{"formula": "C4H3IN2", "sg": "P21/c, No. 14", "case": "on the lattice of C4H3BrN2", "xc": "ωB97X", "calculated electronic band gap [eV]": 8.32}
{"formula": "SnFe5", "sg": "P-3m1, No. 164", "case": "-4.5% biaxial strain in the (0001) plane, other dimensions held", "xc": "DFT (r2SCAN)", "calculated electronic band gap [eV]": 0.00}
{"formula": "In2Ni3As", "sg": "R-3m", "xc": "hybrid DFT (HSE06)", "calculated electronic band gap [eV]": 0.00}
{"formula": "Zn2Ag3CuSi2S8", "sg": "P1, No. 1", "xc": "GLLB-SC", "calculated electronic band gap [eV]": 2.75}
{"formula": "TaW2S4Se2", "sg": "P3m1", "case": "+1.5% biaxial strain in the (0001) plane", "xc": "rMGGAC", "calculated electronic band gap [eV]": 0.00}
{"formula": "V2Ag3LiK2O8", "sg": "P-4, No. 81", "xc": "hybrid DFT (HSE06)", "calculated electronic band gap [eV]": 3.17}
{"formula": "In2Ga2S3Se", "sg": "R3m", "xc": "PBEsol+D3(BJ)", "calculated electronic band gap [eV]": 0.85}
{"formula": "Zr3Ni4Ge4", "sg": "Immm", "case": "+1.5% shear strain between [100] and [010]", "xc": "SCAN+rVV10", "calculated electronic band gap [eV]": 0.00}
{"formula": "BaZnIn6", "sg": "P4/mmm", "xc": "hybrid DFT (HSE06)", "calculated electronic band gap [eV]": 0.00}
{"formula": "Cs2Cu2Cd2Se3S", "sg": "Cm", "xc": "M06-SX", "calculated electronic band gap [eV]": 3.04}
{"formula": "CuCaBr6", "sg": "R-3, No. 148", "xc": "GAM", "calculated electronic band gap [eV]": 0.00}
{"formula": "Al4CuCo3", "sg": "P3m1, No. 156", "xc": "HISS", "calculated electronic band gap [eV]": 0.00}
{"formula": "Ba2SnIn", "sg": "Cm", "case": "-4.5% uniaxial strain along [100], other dimensions held", "xc": "DFT (LDA)", "calculated electronic band gap [eV]": 0.00}
{"formula": "In2Cu2Rh4BC", "sg": "I4/mmm, No. 139", "case": "+6.75% shear strain between [110] and [001]", "xc": "HSE12", "calculated electronic band gap [eV]": 0.00}
{"formula": "CoTi3S6", "sg": "R-3, No. 148", "experiment": "Co0.3333TiS2 (alloy): band gap = 0 eV (a metal, no gap)", "xc": "hybrid DFT (HSE06)", "calculated electronic band gap [eV]": 0.00}
{"formula": "Sb2S3", "sg": "P21/m, No. 11", "experiment": "Sb2S3 (orthorhombic stibnite, Pnma): band gap = 1.7 eV (single crystal, optical absorption)", "xc": "r2SCAN+D4", "calculated electronic band gap [eV]": 1.11}
{"formula": "BiO2", "sg": "C2/c, No. 15", "experiment": "optical gap = 2.0 eV (monoclinic, powder, UV-Vis diffuse reflectance)", "xc": "DFT (r2SCAN)", "calculated electronic band gap [eV]": 1.57}
{"formula": "Ag2VPO6", "sg": "C2/m", "xc": "DFT (PBEsol)", "calculated electronic band gap [eV]": 1.38}
{"formula": "Al6N3PAs2", "sg": "P3m1, No. 156", "xc": "hybrid DFT (HSE06)", "calculated electronic band gap [eV]": 0.00}
{"formula": "h-W2N3", "case": "at 1.5 GPa", "xc": "HSE03", "calculated electronic band gap [eV]": 0.00}
{"formula": "Pt3Pd3Cr2", "sg": "Fmmm, No. 69", "case": "spins ferromagnetic", "xc": "N12", "calculated electronic band gap [eV]": 0.00}
{"formula": "HgSnSeTe", "sg": "P63mc", "xc": "rev-vdW-DF2", "calculated electronic band gap [eV]": 0.26}
{"formula": "RhLuNaSb", "sg": "P-42m, No. 111", "xc": "hybrid DFT (HSE06)", "calculated electronic band gap [eV]": 0.00}
{"formula": "TiMnIr6", "sg": "P-6m2", "xc": "WC", "calculated electronic band gap [eV]": 0.00}
{"formula": "CSe2", "sg": "Cmce, No. 64", "case": "at 3 GPa", "xc": "HSE06+D3(BJ)", "calculated electronic band gap [eV]": 1.85}
{"formula": "Ga3AlAs4", "sg": "P3m1", "experiment": "Ga0.75Al0.25As (alloy, F-43m): band gap = 1.81 eV (film, 300 K, direct, reflectivity)", "xc": "DFT (r2SCAN)", "calculated electronic band gap [eV]": 1.08}
{"formula": "Fe13Ge3", "sg": "Pm-3m, No. 221", "case": "+1.5% uniaxial strain along [111]", "xc": "HSE12s", "calculated electronic band gap [eV]": 0.00}
{"formula": "Na4C4P3N", "sg": "Fmm2", "case": "Fmm2 order", "xc": "hybrid DFT (HSE06)", "calculated electronic band gap [eV]": 3.86}
{"formula": "Al3CuPt3", "sg": "R3m, No. 160", "xc": "DFT (r2SCAN)", "calculated electronic band gap [eV]": 0.00}
{"formula": "Zn3Pd2Y", "sg": "P6/mmm, No. 191", "case": "on the lattice of YPd2Al3", "xc": "hybrid DFT (HSE06)", "calculated electronic band gap [eV]": 0.00}
{"formula": "HfAg3NaTe4", "sg": "P-43m, No. 215", "case": "+2.4% uniaxial strain along [001], other dimensions held", "xc": "PBEsol0", "calculated electronic band gap [eV]": 2.88}
{"formula": "AlGaPd2In4", "sg": "P-6m2, No. 187", "xc": "DFT (PBEsol)", "calculated electronic band gap [eV]": 0.00}